First-principles data

crystal & space group & functional & remark & calculated bandgap energy [eV] & expt. \\
\hline
V$_5$O$_{12}$ (vanadium oxide) & Imm2, No. 44 & DFT (r2SCAN) & - & 0.85 & - \\
ClF$_2$ & P$\bar{1}$, No. 2 & r2SCAN+rVV10 & - & 2.97 & - \\
Li$_3$AuO (lithium gold oxide) & Pm$\bar{3}$m, No. 221 & DFT (r2SCAN) & - & 1.32 & - \\
Cs2AgGaF6 & Fm-3m, #225 & hybrid DFT (HSE06) & - & 4.86 & - \\
CsCu$_3$O$_2$ (cesium copper oxide) & P$\bar{3}$m1, No. 164 & hybrid DFT (HSE06) & - & 2.79 & - \\
Pb2GaBr6Cl & P1 & DD-RSH-CAM with spin-orbit coupling & - & 3.98 & - \\
Ba$_2$Mn$_2$GeAs$_3$ & Pm, No. 6 & DFT (r2SCAN) & - & 0.00 & - \\
Zr$_3$Ni$_4$Sb$_4$ (zirconium nickel antimonide) & I$\bar{4}$2m, No. 121 & hybrid DFT (HSE06) & - & 0.84 & - \\
AlF$_3$ (aluminum fluoride) & P6$_3$22, No. 182 & DFT (r2SCAN) & - & 9.12 & AlF3 (R-3c): band gap 11.0 eV (approximate value) \\
intermetallic Cd$_3$In & Pm$\bar{3}$m, No. 221 & DFT (r2SCAN) & - & 0.00 & - \\
Cs$_2$PbSnI$_6$ (cesium lead tin iodide) & P312, No. 149 & hybrid DFT (HSE06) & - & 3.12 & Cs2PbSnI6 (alloy, Pnma): band gap 1.35 eV (film, optical absorption onset) \\
Ti$_2$TcCoB$_2$ (titanium technetium cobalt boride) & P2$_1$/m, No. 11 & DFT (PBEsol) & - & 0.00 & - \\
SrLaCuH$_6$ (strontium lanthanum copper hydride) & Cm, No. 8 & r2SCANh & - & 0.84 & - \\
intermetallic MnCu$_4$Sn & F$\bar{4}$3m, No. 216 & DFT (r2SCAN) & - & 0.00 & - \\
HgPt$_2$I$_6$ (mercury platinum iodide) & P$\bar{1}$, No. 2 & hybrid DFT (HSE06) & - & 1.83 & - \\
Cs$_2$ThAs$_2$ (cesium thorium arsenide) & Ibam, No. 72 & hybrid DFT (HSE06) & - & 1.69 & - \\
Tl$_2$ZnSiSe$_4$ & I$\bar{4}$2m, No. 121 & DD-r2SCANH with spin-orbit coupling & - & 1.08 & - \\
CuCo2O4 & Imma & DFT (r2SCAN) & - & 0.08 & CuCo2O4 (spinel, Fd-3m): optical gap 1.38 eV (powder, direct transition, 32 nm crystallites, diffuse reflectance) \\
LiMnRe$_3$O$_{12}$ (lithium manganese rhenium oxide) & P1, No. 1 & r2SCAN+U & - & 3.06 & - \\
intermetallic YPd$_2$Al & P6$_3$/mmc, No. 194 & DFT (r2SCAN) & - & 0.00 & - \\
RbAuCl$_3$ (rubidium gold chloride) & C2/m, No. 12 & r2SCAN+rVV10 & - & 0.45 & - \\
Sr$_3$SiO & Pnma, No. 62 & DFT (r2SCAN) & - & 0.56 & optical gap 0.84 eV (from a Tauc plot for a direct gap, at room temperature, by diffuse reflectance, on a pressed powder) \\
RbNd$_2$CuS$_4$ (rubidium neodymium copper sulfide) & Cmcm, No. 63 & DFT (r2SCAN) & 4f levels left out & 1.10 & - \\
Y$_2$MnCrO$_6$ (yttrium manganese chromium oxide) & P2$_1$/c, No. 14 & r2SCAN+U & - & 0.92 & - \\
Li$_3$P$_7$ (lithium phosphide) & P6$_3$, No. 173 & hybrid DFT (HSE06) & - & 3.20 & - \\
PdAs2 & Pa-3 & hybrid DFT (HSE06) & - & 0.00 & - \\
Li3Ho2Bi3 & R-3m & DFT (PBE) & 4f levels left out & 0.00 & - \\
intermetallic Li$_5$Pt$_2$ & R$\bar{3}$m, No. 166 & DFT (r2SCAN) & - & 0.00 & - \\
CsScI3 & P6_3/mmc, #194 & hybrid DFT (HSE06) & - & 0.85 & - \\
RbSnIO$_6$ & P6$_3$22, No. 182 & DFT (r2SCAN) & - & 3.07 & - \\
CsMgAuSe2 & Cccm & hybrid DFT (HSE06) & - & 3.03 & - \\
KLuS$_2$ (potassium lutetium sulfide) & R$\bar{3}$m, No. 166 & hybrid DFT (HSE06) & - & 3.27 & optical gap 4.03 eV (at room temperature, by photoluminescence excitation, on Eu-doped single-crystalline platelets) \\